Stillinger-Weber (force field) gives Cd₂Hg₂S₃Se (No. 6) ((010) plane strained biaxially by -2.25%) a strain energy Es of 9.546 meV/atom and a direction-averaged in-plane stress σip (positive for tension) of -2.681 GPa.
SevenNet-0 (machine-learned potential) predicts that HfMn2As2 (I4/mmm) (on the lattice of HfMn2P2) has a C11 of 320.3 GPa, a C12 of 387.2 GPa, a C13 of 269.8 GPa, a C33 of 454.7 GPa and a C44 of 23.54 GPa.
MACE-MPA-0 (machine-learned potential) gives Sn4SSe2Te (P4/mmm) (remark: without LO-TO splitting) a top zone-centre optical mode of 182 cm^-1.
hybrid DFT (HSE06) gives CsKO₈BrCl (No. 160) a computed band gap of 5.86 eV.
GFN1-xTB (tight binding) predicts that Ag7Au (C2/m) has a G_VRH of 20.35 GPa, a polycrystalline Young's modulus (Hill) of 57.52 GPa, a Poisson's ratio (Voigt–Reuss–Hill average) of 0.413, a longitudinal sound speed in the polycrystalline material of 3.634 km s⁻¹, a transverse acoustic velocity vT in polycrystalline form of 1.399 km s⁻¹ and a Debye temperature (elastic) of 177.0 K.
r2SCAN+D3(BJ) gives delta-gallium(II) selenide a cell volume per atom of 24.6 Å³ per atom. Experiment gives it a volume of 24.41 Å³/atom (diffraction).
optB88-vdW gives UAuAs₂ (No. 129) a magnetization M of 0.52 Bohr magnetons per atom.
DFT-PBEsol predicts that SnCu₃O₄ (No. 7) has a cell volume per atom of 12.1 Å³ per atom.
hybrid DFT (HSE06) predicts that CaPt₄In₂Sn (No. 166) has a computed band gap of 0.00 eV.
hybrid DFT (HSE06) predicts that Co₂InAg₃Ru₄ (No. 38) has a N(E) within ~0.2 eV of EF of 0.404 states/eV per atom, a near-EF spin polarization of -17.57 % and a maximum local spin moment of 2.300 μ_B.
DFT-PBEsol predicts that BaAu₃Ni₂ (No. 191) has a calculated density of 12.64 g/cm³, an average distance from each atom to its closest neighbor of 2.713 Å, an a-axis length of 5.590 Å, a unit cell dimension c of 4.103 Å and an average nearest-neighbor distance at the 8-coordinate Au site of 2.703 Å.
DFT-PBEsol predicts that LaCoSi (No. 129) has a N(E) within ~0.2 eV of EF of 0.511 states/eV per atom, a near-EF spin polarization of 35.05 %, a maximum local spin moment of 0.367 μ_B, a MAE (positive for easy axis) of -0.012 meV/atom, a MAE per unit volume (positive for easy-axis anisotropy) of -0.104 MJ/m³ and an orbital magnetic moment μL of the most magnetic species of 0.011 μ_B.
GLLB-SC gives Ga₇AlTe₂Se₆ (No. 156) (+1% [1-100] uniaxial strain) a hole eff. mass (directional harmonic avg.) of 0.352 m0.
DFT-PBEsol predicts that BaSrCo₄O₈ (No. 147) (-1.5% [0001] uniaxial strain) has a cell volume per atom of 13.8 Å³ per atom.
optB88-vdW gives AlGa3AsSb3 (P3m1) (remark: doubtful: it includes the strain energy of another functional's geometry) a ΔEf of -0.19 eV per atom.
DFT-PBEsol predicts that Hf₂CoIn (No. 123) (opposite spins on successive (110) layers) has a magnetization M of 0.00 Bohr magnetons per atom.